Calculated properties

tetragonal CsK2RhO2 [I4/mmm, no. 139], +3% biaxial strain in the (001) plane | PBEsol | maximum spin magnetic moment on a single atom 1.300 Bohr magnetons | elastic strain energy 5.791 meV per atom | average in-plane stress (tensile positive) 1.352 GPa
rhombohedral Nb2TiZr2N5 [R3m, no. 160] | PBEsol | calculated band gap 0.00 eV
monoclinic ordered GaTe0.625Se0.375 [Pm, no. 6], Pm order with 36% unlike pairs | LDA (remark: doubtful: it includes the strain energy of another functional's geometry) | ΔEf -0.37 eV/atom
tetragonal LiAgGaBO4 [I-4, no. 82] | SevenNet-l3i5 (machine-learned potential) | ΔEf -1.71 eV/atom
Ni4Cu3 [I4/mmm] | PBEsol | atomic volume 10.7 A^3/atom
CaMgPH [P63mc] | HSE06 | calculated minimum direct energy gap 3.269 eV
Lu3O4At [P4/mmm] | HSE06 | reflectance at 589 nm 13.97 % | RI at 589 nm 2.193 | imaginary refractive index (589 nm) 0.000 | RI at 193 nm 2.387 | imaginary refractive index (193 nm) 1.020
Hf3SiC [Cmcm] | r²SCAN | calculated band gap 0.00 eV
orthorhombic NbMoIr2Co4 [Cmmm, no. 65] | PBEsol | magnetization M 0.03 μB/atom
monoclinic C7H4Br2O [P2_1/m, no. 11], -1.5% biaxial strain in the (010) plane | r2SCAN+D3(BJ) | atomic volume 12.4 A^3/atom; vs experiment: unstrained C7H4Br2O (P21/m): volume = 12.96 Å³/atom (123 K, diffraction)
AgCo4 [I4/m], +3% biaxial strain in the (001) plane | PBEsol | elastic strain energy 9.933 meV per atom | average in-plane stress (tensile positive) 3.881 GPa
orthorhombic ordered W0.75Mo0.25O3 [Pmm2, no. 25], at 12 GPa | PBEsol | atomic volume 13.1 A^3/atom